First-principles data

Calculations on orthorhombic Li2S3 (Cmc21, orthorhombic) with r2SCAN+D3(BJ) yield a hole effective mass mh* harmonically averaged over directions of 1.334 m_e. Calculations on tetragonal NiMnBa2O6 (P4/mmm, tetragonal) (-0.5% uniaxial strain along [110]) with PBE yield a N(E) within ~0.2 eV of EF of 0.938 states/eV per atom, a spin polarization near the Fermi level of 0.54 %, a maximum local spin moment of 2.363 μ_B, an energy relative to the unstrained structure of 0.192 meV per atom and a tension-positive uniaxial stress of -0.983 GPa. Calculations on B4NP2As (Amm2) with PBEsol (remark: without LO-TO splitting) yield an ω_max(Γ) of 909 cm-1. Calculations on La2TiO5 (Pnma) (-1% uniaxial strain along [100]) with PBE yield a lattice parameter a of 10.95 angstrom, a lattice parameter b of 3.940 angstrom, a c-axis lattice parameter of 11.60 angstrom, a ρ_calc of 5.387 g/cm^3, a mean nearest-neighbour distance of 2.082 angstrom and a minimum distance from La to its nearest neighbors of 2.394 angstrom. Experimentally, La2TiO5 (Pnma) has a = 11.007, b = 3.944, c = 11.4 Å (293 K, diffraction, on the paper's own axes). Experimentally, unstrained La2TiO5 (Pnma) has a density of 5500 kg/m³.